First-principles data

Formula & Symmetry & Method & Remark & Result & measured \\
\hline
tetragonal thallium monoselenide & - & BLYP & - & cell parameter a 8.626 angstrom; lattice parameter c 7.383 angstrom & a = 8.04, c = 7.01 Å (TlSe type) \\
spinel mercury chromium selenide & - & HSE06 hybrid DFT & - & cell parameter a 10.823 angstrom & a = 10.753 Å (spinel, 298 K) \\
Hg3Se4Tl2 & C2/c, no. 15 & DFT (PBE) & - & cell parameter a 12.617 angstrom; cell length b 6.976 angstrom; lattice parameter c 14.153 angstrom; beta 113.37 ° & - \\
CdEuGeSe4 & Ama2, no. 40 & AM05 & - & cell parameter a 10.629 angstrom; cell length b 10.486 angstrom; lattice parameter c 6.637 angstrom & a = 10.752, b = 10.627, c = 6.674 Å (293 K, X-ray diffraction, on the paper's own axes) \\
BaNd2O10Ti3 & P2_1/m, no. 11 & HSE06+D3 & it relaxed far from the starting structure & cell parameter a 7.616 angstrom; cell length b 7.542 angstrom; lattice parameter c 14.259 angstrom; beta 97.55 ° & - \\
Sr2(VO)3(SeO3)5 & Pnma & DFT (PBE) & - & cell parameter a 17.237 angstrom; cell length b 10.795 angstrom; lattice parameter c 9.201 angstrom & a = 16.921, b = 10.644, c = 9.059 Å (293 K, diffraction, on the paper's own axes) \\
sphalerite (zinc sulfide) & - & HSE06 hybrid DFT & - & cell parameter a 5.427 angstrom & a = 5.409 Å (zincblende, pure end member of linear composition fit) \\
CeRh3 & Pm-3m & PBE+D3 & - & cell parameter a 4.013 angstrom & a = 4.023 Å (diffraction) \\
ErPt3 & Pm-3m, no. 221 & r2SCAN+D4 & - & cell parameter a 4.055 angstrom & a = 4.052 Å (diffraction) \\
monoclinic CuF2 & P21/c & r2SCAN0 & - & cell parameter a 3.290 angstrom; cell length b 4.523 angstrom; lattice parameter c 5.314 angstrom; beta 121.29 ° & a = 3.302, b = 4.56, c = 5.352 Å (295 K, powder X-ray diffraction, on the paper's own axes) \\
LaCuOTe & P4/nmm & AM05 & - & cell parameter a 4.135 angstrom; lattice parameter c 9.220 angstrom & a = 4.181, c = 9.344 Å \\
O7Sn2Ta2 & Fd-3m, no. 227 & BLYP & - & cell parameter a 10.827 angstrom & a = 10.475 Å (pyrochlore, powder) \\
NdIr2 & Fd-3m & r2SCAN0 & - & cell parameter a 7.602 angstrom & a = 7.605 Å (C15 Cu2Mg type) \\
RbBiGeS4 & P21/c & B3LYP & it relaxed far from the starting structure & cell parameter a 6.909 angstrom; cell length b 7.481 angstrom; lattice parameter c 18.422 angstrom; beta 106.13 ° & - \\
Cs2Hg6S7 & P4_2nm, no. 102 & optB88-vdW & - & cell parameter a 14.182 angstrom; lattice parameter c 4.222 angstrom & a = 13.958, c = 4.159 Å (tetragonal) \\
CaC2-type gadolinium dicarbide & - & r2SCAN meta-GGA & - & cell parameter a 3.724 angstrom; lattice parameter c 6.263 angstrom & a = 3.718, c = 6.275 Å (diffraction) \\
Heusler Pd2SnZr & - & vdW-DF3-opt2 & - & cell parameter a 6.587 angstrom & a = 6.561 Å (cubic MnCu2Al-type full Heusler, 300 K, powder XRD) \\
Ag5IO6 (silver orthoperiodate) & R-3c, no. 167 & HSE06 hybrid DFT & - & cell parameter a 5.967 angstrom; lattice parameter c 32.441 angstrom & a = 5.937, c = 32.147 Å (diffraction) \\
zero-dimensional perovskite Cs4PbBr6 & R-3c & r2SCANh & - & cell parameter a 13.827 angstrom; lattice parameter c 17.420 angstrom & a = 13.695, c = 17.303 Å (single crystal, single-crystal X-ray diffraction) \\
LiAlO2 (lithium aluminate) & P4_12_12, no. 92 & DFT (PBE) & - & cell parameter a 5.223 angstrom; lattice parameter c 6.296 angstrom & a = 5.169, c = 6.268 Å (γ, tetragonal) \\
LiOH & P4/nmm & vdW-DF-cx & - & cell parameter a 3.568 angstrom; lattice parameter c 4.321 angstrom & a = 3.55, c = 4.35 Å (tetragonal) \\
A15 Nb3Pb & - & B3LYP & - & cell parameter a 5.397 angstrom & a = 5.27 Å (Cr3Si type) \\
CsCl-type TmAu & Pm-3m & r2SCANh & - & cell parameter a 3.518 angstrom & a = 3.516 Å (CsCl type, 298 K) \\
GaTi2 & P6_3/mmc, no. 194 & SCAN & - & cell parameter a 4.513 angstrom; lattice parameter c 5.425 angstrom & a = 4.51, c = 5.5 Å (B8_2) \\
chlorargyrite (silver chloride) & - & DFT (PBE) & - & cell parameter a 5.611 angstrom & a = 5.55 Å \\
TaMn2 & P63/mmc & r2SCAN meta-GGA & - & cell parameter a 4.971 angstrom; lattice parameter c 7.986 angstrom & a = 4.87, c = 7.96 Å (C14) \\
corundum-type titanium(III) oxide & - & r2SCANh & - & cell parameter a 5.157 angstrom; lattice parameter c 13.546 angstrom & a = 5.15, c = 13.61 Å (α-Al2O3 type) \\
AgIn3K2Se6 & C2/c, no. 15 & vdW-DF3-opt2 & - & cell parameter a 11.702 angstrom; cell length b 11.700 angstrom; lattice parameter c 21.323 angstrom; beta 98.17 ° & - \\
Cs2O12TeW3 & P6_3, no. 173 & vdW-DF-cx & - & cell parameter a 7.352 angstrom; lattice parameter c 12.303 angstrom & a = 7.328, c = 12.408 Å (296 K, diffraction) \\
AlBO4Pb & Pnma, no. 62 & MS2 & - & cell parameter a 6.979 angstrom; cell length b 5.742 angstrom; lattice parameter c 8.012 angstrom & a = 6.921, b = 5.713, c = 8.021 Å (295 K, powder neutron diffraction, on the paper's own axes) \\
B2Co3Lu & P6/mmm, no. 191 & HSE06+D3 & - & cell parameter a 4.973 angstrom; lattice parameter c 2.931 angstrom & a = 4.959, c = 3.035 Å (diffraction) \\
rock-salt YN & Fm-3m & DFT (PBE) & - & cell parameter a 4.907 angstrom & a = 4.877 Å (NaCl type, 296 K) \\